DFT results

Task: estimate the r2SCAN result for VRbCsF2Br4 [I-4m2].
Answer: maximum site-projected spin moment 0.983 μ_B and mixing energy relative to Rb2VF2Br4 and Cs2VF2Br4 in the I4/mmm structure 4.263 meV atom⁻¹

Q: What does PBEsol+SOC give for CdCeCsSe3 [Cmcm] (remark: doubtful: the moment doesn't fit the electron count, so bands are partly filled on this k-mesh)?
A: The maximum site-projected spin moment is 0.913 μ_B and the max. abs. orbital moment on a single atom is 0.719 μ_B.

Q: What does r2SCAN give for MnUO4 [Imma]?
A: The maximum site-projected spin moment is 4.382 μ_B.

Q: What does HSEsol give for MoK3Se4 [I-43m]?
A: The maximum site-projected spin moment is 0.840 μ_B.

Q: What does HSE06 give for the (100) surface of Cs2RhF4Cl2 [I4/mmm] (3.5 Å film)?
A: The maximum site-projected spin moment is 0.703 μ_B.

Q: What does PBEsol give for a vanadium atom occupying a platinum lattice site in tetragonal PtS (1 out of 16)?
A: The maximum site-projected spin moment is 2.344 μ_B.

Q: What does PBEsol+U give for an atomically thin sheet of CoTeMoO6?
A: The maximum site-projected spin moment is 2.739 μ_B.

Q: What does PBEsol+U give for Li3UO4 [I4/mmm]?
A: The maximum site-projected spin moment is 0.813 μ_B.

Q: What does r2SCAN give for ilmenite TiNiO3?
A: The maximum site-projected spin moment is 1.643 μ_B.
Experimentally, it has an ordered moment of 2.2 μB (trigonal, for Ni, 4.2 K).

Q: What does LDA give for RuFrF6 [R-3m]?
A: The maximum site-projected spin moment is 2.026 μ_B.

Q: What does SCAN+rVV10 give for Ca4SmB3O10 [Cm]?
A: The maximum site-projected spin moment is 4.925 μ_B.

Q: What does LDA give for Li substituting for Mn in CsMnAs [P4/nmm] (1 in 8)?
A: The maximum site-projected spin moment is 3.204 μ_B.

Task: estimate the LDA+U result for an atomically thin sheet of CrOCl [Pmmn] (1 layer thick).
Answer: maximum site-projected spin moment 2.906 μ_B

Q: What does LDA give for MoVCrO7 [P-1]?
A: The maximum site-projected spin moment is 2.801 μ_B.

Task: estimate the MS-PBEl result for layered perovskite NiRb2F4.
Answer: maximum site-projected spin moment 1.709 μ_B

Q: What does HSE12s give for a (001)-oriented slab of YS (approximately 11 Å thick, with Gd on the outermost Y sites)?
A: The maximum site-projected spin moment is 6.970 μ_B.

Q: What does r2SCAN+D3(BJ) give for VMg2Br6 [C2/m]?
A: The maximum site-projected spin moment is 2.663 μ_B.

Task: estimate the LDA result for the (11-20) face of OsCrKO6 [P312] (film 7.6 angstroms in thickness) (remark: not the ground state).
Answer: maximum site-projected spin moment 1.212 μ_B

Task: estimate the r2SCAN+rVV10 result for AgFeKF6 [C2].
Answer: maximum site-projected spin moment 4.068 μ_B

Q: What does HSE06 give for the (010) surface of Na2UO3 [C2/m] (10.2 Å film)?
A: The maximum site-projected spin moment is 1.625 μ_B.

Task: estimate the HSE06 result for Co3Mn [R-3m] (remark: doubtful: the result may owe much to the strain of another method's geometry).
Answer: maximum site-projected spin moment 3.651 μ_B
Experimentally, Co0.75Mn0.25 (alloy, Fm-3m) has an ordered moment of 0.6 μB (for Co, average moment).

Task: estimate the SCAN+rVV10 result for Mn5BeTe6 [Cm] (remark: not the ground state).
Answer: maximum site-projected spin moment 4.485 μ_B

Task: estimate the mTASK result for Cr3NaO8 [C2/m].
Answer: maximum site-projected spin moment 2.971 μ_B

Task: estimate the PBEsol result for H_O (site 3 of 4) in lanarkite-type MoPb2O5 (1 out of 20) (remark: doubtful: two programs disagree under PBEsol).
Answer: maximum site-projected spin moment 0.304 μ_B